| Crystal | Symmetry | Case | Theory | Remark | Result | measured |
|---|---|---|---|---|---|---|
| trigonal PtNiSi | #156 | [1-100] axis strained uniaxially by +3.6% | DFT-r2SCAN | - | cell length a 3.948 angstrom; lattice constant c 6.168 angstrom; density 11.52 g cm⁻³; ⟨dNN⟩ 2.316 angstrom; shortest Pt nearest-neighbour distance 2.381 angstrom; distance from Pt to its farthest first-shell neighbor 2.857 angstrom | - |
| tetragonal TaCuAl2 | #123 | at the lattice parameters of TaCuGa2 | DFT-r2SCAN | - | ⟨dNN⟩ 2.726 angstrom; mean distance between the aluminum site and the 12 closest atoms 2.743 angstrom | - |
| RbCsAg4P2 | I-4m2 | - | TM | - | conduction-band effective mass 0.25 mₑ | - |
| tetragonal Hf2TaC3 | #139 | - | vdW-DF-cx | doubtful: it includes the strain energy of another functional's geometry | ΔEf -0.99 eV atom⁻¹ | - |
| tetragonal GaSb | #136 | - | DFT-PBEsol | doubtful: the gap is so narrow that the bands may be crossed or inverted | calculated band gap Eg 0.04 eV | GaSb (cubic, F-43m): band gap 0.72 eV (300 K) |
| trigonal Pt3SeS3Te2 | #156 | (0001) in-plane biaxial strain of +2.4% | DFT (LDA) | - | calculated band gap Eg 0.00 eV | - |
| half-Heusler TiIrAs | #216 | - | DFT (LDA) | - | average volume per atom 16.5 Å³ per atom | - |
| HfRhSi2 | Pmn21 | - | HSE12s | - | calculated band gap Eg 0.00 eV | - |
| cubic Cu3Ni | #225 | - | N12-SX | - | density of states within about 0.2 eV of the Fermi energy 0.266 states/eV per atom; average vF 8.550 10⁵ m/s | - |
| hexagonal Ti4MgC2P | #187 | - | DFT-r2SCAN | - | density of states within about 0.2 eV of the Fermi energy 0.640 states/eV per atom | - |
| monoclinic PbCd4S3Se2 | #12 | - | DFT-r2SCAN | - | conduction-band effective mass 0.27 mₑ | - |
| Sc2SbBi | P63/mmc | - | PET-OMat-S (machine-learned potential) | - | average volume per atom 26.8 Å³ per atom | - |
| Ca4GeS5 | I4 | at 2 GPa | DFT-r2SCAN | - | average volume per atom 22.1 Å³ per atom | - |
| hexagonal ScZr2Zn6 | #191 | - | PET-OMat-S (machine-learned potential) | - | elastic stiffness coefficient c44 49.71 GPa; Poisson's ratio νH in the Hill approximation 0.252; polycrystalline P-wave velocity 5.051 km/s; isotropic aggregate VS 2.909 km/s; θD from elastic constants 370.7 K | - |
| NaGaGeO4 | I-4 | - | DFT (LDA) | - | ΔEf -2.09 eV atom⁻¹ | - |
| BaSr3Zn2 | P4mm | - | PET-OMat-S (machine-learned potential) | - | ΔEf -0.14 eV atom⁻¹ | - |
| tetragonal FeNi5 | #123 | - | DFT-r2SCAN | - | ΔEf -0.03 eV atom⁻¹ | - |
| triclinic Zr2S4Br3Cl | #1 | - | BEEF-vdW | - | mh* (harmonic average over directions) 2.513 mₑ | - |
| Zr4CN3 | Cmmm | - | DFT-r2SCAN | - | density 7.054 g cm⁻³; ⟨dNN⟩ 2.300 angstrom; cell length a 6.537 angstrom; lattice parameter b 9.236 angstrom; lattice constant c 3.267 angstrom; mean distance between the zirconium site and the 6 closest atoms 2.310 angstrom | - |
| rhombohedral AuCuBr6 | #148 | - | rev-vdW-DF2 | - | average volume per atom 26.3 Å³ per atom | - |
| Ga3Al | Pm-3m | - | DFT-r2SCAN | - | average volume per atom 17.1 Å³ per atom | - |
| cubic HfPdGe | #216 | - | DFT-PBEsol | - | elastic stiffness coefficient c44 80.04 GPa; Poisson's ratio νH in the Hill approximation 0.325; polycrystalline P-wave velocity 4.652 km/s; isotropic aggregate VS 2.371 km/s; θD from elastic constants 298.9 K | - |
| rhombohedral LuCdPO | #166 | - | r²SCAN+D3(BJ)-ATM | - | average volume per atom 17.5 Å³ per atom | - |
| trigonal Ga3PBi2 | #156 | - | GAM | - | density of states within about 0.2 eV of the Fermi energy 0.163 states/eV per atom | - |
| NaGaS2 | P-3m1 | - | WC | - | lowest zone-centre optic mode frequency (negative when imaginary) 128.4 cm-1 | - |
| orthorhombic Ti6W3Ni2Pd | #71 | - | SevenNet-l3i5 (machine-learned potential) | - | maximum phonon frequency at Γ (simulation cell) 243.7 cm-1; Ti2WNi–Ti2WPd mixing energy (Fm-3m endmembers as reference) -0.798 meV per atom | - |
| orthorhombic NiGe | #62 | (010) in-plane biaxial strain of -0.8% | DFT-PBEsol | - | average volume per atom 13.0 Å³ per atom | unstrained NiGe (Pnma): volume 13.40 Å³/atom (diffraction) |
| orthorhombic MnAlF5 | #71 | (100) in-plane biaxial strain of +2.4% | HSE06+BSE | - | binding energy of the lowest zero-momentum exciton 2.414 eV; index of refraction at 589 nm (excitons included) 1.400 | - |
| SOD-ZnO | - | - | AM05 | - | average volume per atom 14.6 Å³ per atom | ZnO (P63mc): volume 11.80 Å³/atom (diffraction) |
| tetragonal Au2AgZn | #123 | - | DFT-PBEsol | without LO-TO splitting | maximum zone-center phonon frequency (no LO-TO splitting) 179 cm-1 | - |
| rhombohedral MnGe4SSe4 | #160 | - | DFT-PBEsol | not the ground state | density 5.595 g cm⁻³; ⟨dNN⟩ 2.679 angstrom; cell length a 3.873 angstrom; lattice constant c 47.53 angstrom; mean distance between the manganese site and the 3 closest atoms 2.524 angstrom | - |
| rhombohedral TeS2 | #166 | (0001) in-plane biaxial strain of -3% | DFT (LDA) | - | lowest zone-centre optic mode frequency (negative when imaginary) 124.2 cm-1 | - |